Within r2SCAN, a germanium substitutional on antimony in monoclinic Zn₂Si₂As₃Sb [C2, No. 5] (1 in 4) (remark: doubtful) is found to have a net spin moment of the cell of 0.237 μB and a largest spin moment on one atom of 0.056 μB.
tetragonal TaCoNi₂ [I4̄m2, No. 119] was studied in r2SCAN, where its lattice constant a equals 3.633 Å, its lattice constant c equals 7.240 Å, its density equals 12.42 g/cm³, its mean distance to the nearest neighbour equals 2.564 Å and its shortest distance between two atoms equals 2.564 Å.
A phosphorus substitutional on oxygen in cubic zinc peroxide (1 in 32) was studied in HSE06, where its calculated widest gap near the Fermi level equals 2.412 eV, its calculated gap between filled and empty levels equals 0.718 eV, its net spin moment of the cell equals 1 μB and its largest spin moment on one atom equals 0.250 μB. Experiment gives ZnO2 (Pa-3) a band gap of 4.6 eV (nanostructure, optical absorption).
A two-dimensional (2D) nanosheet of monoclinic HfZr₂TiS₈ [P2, No. 3] (2 layers) was studied in r²SCAN+D3(BJ), where its electron affinity equals 5.5 eV.